First-principles data

compound & space group & case & theory & remark & result & experiment \\
\hline
CdI2-type MgI2 & P-3m1 & sheet, 1 layer & HSE06@PBE & - & calculated E$_{g}$ 4.61 eV & - \\
Ba$_{2}$Sb & I4/mmm & - & PBE & - & cell volume per atom 44.4 Å³/atom & - \\
MoReS$_{4}$ & - & 2D sheet & LDA & - & D(E) averaged from about 0.4 eV below to about 0.4 eV above E$_{F}$ 0.408 states/eV per atom & - \\
Hf$_{4}$ZnSi & I422 & - & PET-OMAD-S (machine-learned potential) & - & formation energy -0.47 eV per atom & - \\
MgZn$_{3}$S$_{4}$ & Pm & Cl on the S site (Cl$_{S}$) (site 1 of 4), substituted fraction x = 1/16 & revTPSS & - & calculated largest energy gap near the Fermi level 2.443 eV; calculated gap between the highest occupied and lowest unoccupied levels 0.000 eV & Zn0.75Mg0.25S (alloy, P63mc): band gap 3.95 eV (film, 300 K, optical transmission) \\
MgCd$_{4}$Se$_{3}$Te$_{2}$ & Cm & Li on the Cd site (Li$_{Cd}$) (site 4 of 4), substituted fraction x = 1/12 & PET-MAD-S 1.6+D3(BJ) (machine-learned potential) & - & substitution energy -0.65 eV & - \\
AlNbN$_{2}$ (11$\bar{2}$0) & R$\bar{3}$m & thickness t = 5.8 Å & PET-MAD-S 1.6 (machine-learned potential) & - & surface formation energy 2.75 J m-2 & - \\
rutile GeO$_{2}$ (101) & - & thickness t = 9.7 Å & PBEsol & - & ionization energy 7.34 eV & - \\
IrRu$_{2}$NiGe$_{2}$ (001) & P$\bar{4}$m2 & thickness t = 12.5 Å & PBEsol & doubtful: it includes the strain energy of another functional's geometry & surface formation energy 1.79 J m-2 & - \\
Hf$_{9}$Zr & P$\bar{6}$m2 & neutral vacancy on the Hf sublattice (V$_{Hf}$) (site 5 of 5), 40-site supercell & PBEsol & - & average nearest-neighbor outward relaxation at the defect site -0.034 Å; largest displacement magnitude among host-lattice atoms 0.129 Å & - \\
hexagonal-diamond Ge (10$\bar{1}$0) & P6$_{3}$/mmc & H-terminated 3.5 Å slab & HSE06 & - & calculated smallest valence-to-conduction band gap at the same k-point 2.170 eV & - \\
3C-SiC & F-43m & - & PBE+D2 & - & cell volume per atom 10.3 Å³/atom & volume 10.35 Å³/atom (diffraction) \\
VNbC$_{2}$ (11$\bar{2}$0) & P$\bar{6}$m2 & thickness t = 5.9 Å & PBEsol & - & D(E) averaged from about 0.2 eV below to about 0.2 eV above E$_{F}$ 0.563 states/eV per atom; spin polarisation of the electronic states near the Fermi level 10.44 %; maximum spin magnetic moment on a single atom 0.302 μB & - \\
HfWN$_{2}$ (11$\bar{2}$0) & P$\bar{6}$m2 & thickness t = 4.4 Å & PBEsol & - & surface formation energy 2.82 J m-2 & - \\
CdHgS$_{2}$ & P3m1 & - & PBEsol & - & cell volume per atom 25.1 Å³/atom & - \\
IrPt$_{3}$Si$_{4}$ & Pm & Ga on the Pt site (Ga$_{Pt}$) (site 2 of 3), 8.33% Ga doping & r2SCAN & - & D(E) averaged from about 0.4 eV below to about 0.4 eV above E$_{F}$ 0.220 states/eV per atom & - \\
YLuB$_{4}$C$_{4}$ & P4/m & neutral Y on the Lu site (Y$_{Lu}$), 40 atoms per supercell, pure elements as reference & r2SCAN & - & formation enthalpy -0.30 eV & - \\
Li$_{2}$ZrTeO$_{6}$ & R3 & neutral vacancy on the Zr sublattice (V$_{Zr}$), 40 atoms per supercell, pure elements as reference & r2SCAN & - & formation enthalpy 17.07 eV & - \\
alpha-MgCl$_{2}$ & - & 2D sheet, 1 ML & r²SCAN+D4 & - & calculated smallest valence-to-conduction band gap at the same k-point 7.024 eV & bulk MgCl2 (R-3m): band gap 9.2 eV \\
GePb$_{3}$C$_{3}$Sn & Pmm2 & - & r2SCAN & - & crystallographic density D$_{x}$ 8.503 g/cm3; average nearest-neighbor distance 2.330 Å; lattice parameter a 3.788 Å; lattice constant b 7.928 Å; c 5.521 Å; average bond length from Pb to its 2 closest atoms 2.349 Å & - \\
Si$_{3}$C$_{2}$Ge & I$\bar{4}$m2 & - & MACE-MPA-0 (machine-learned potential) & without LO-TO splitting & highest-frequency Γ mode without LO–TO splitting 685 cm^-1 & - \\
Zn$_{2}$SSe (11$\bar{2}$0) & R3m & thickness t = 3.9 Å & LDA & - & electron affinity 3.30 eV & - \\
In & I4/mmm & (001) surface, 11.3 Å film & PBEsol & - & average nearest-neighbor distance 3.318 Å; height difference between the highest and lowest nuclei in the film 9.249 Å & - \\
ZrRuNiSi$_{2}$ (100) & I$\bar{4}$m2 & thickness t = 5.8 Å & r²SCAN+rVV10 & - & E$_{vac}$ − E$_{F}$ 4.56 eV & - \\
CoFe & - & (001) film, about 8 Å thick ({110} on the underlying cubic axes), with Mn for the outermost Fe & PBEsol & - & calculated E$_{g}$ 0.00 eV & - \\
NbWS$_{3}$Se & P1 & - & r²SCAN+D3(BJ)+SOC & - & D(E) averaged from about 0.4 eV below to about 0.4 eV above E$_{F}$ 0.420 states/eV per atom & - \\
LaRh$_{2}$As$_{2}$ (100) & P4/nmm & thickness t = 8.7 Å & WC & - & E$_{vac}$ − E$_{F}$ 3.85 eV & - \\
RhTe2 & Pnnm & (100) surface, 8.1 Å film & revPBE & doubtful: it includes the strain energy of another functional's geometry & surface formation energy 0.74 J m-2 & - \\
HfSnO$_{4}$ & P2$_{1}$/c & - & PBE & doubtful: it includes the strain energy of another functional's geometry & formation energy -2.47 eV per atom & - \\
Al$_{3}$As$_{2}$Sb (11$\bar{2}$0) & P3m1 & thickness t = 4.1 Å & PBEsol & - & ionization energy 5.48 eV & - \\
ScAlN$_{2}$ & C2/m & Si on the Al site (Si$_{Al}$), +1% biaxial strain in the (001) plane (cubic {311}), 1 in 8 substituted & PET-MAD-S 1.6 (machine-learned potential) & - & substitution energy 1.76 eV & - \\
Ta2VC3 & P-3m1 & neutral Ta-on-V antisite, 24-atom cell, from the pure elements & SevenNet-l3i5 (machine-learned potential) & - & formation enthalpy -0.26 eV & - \\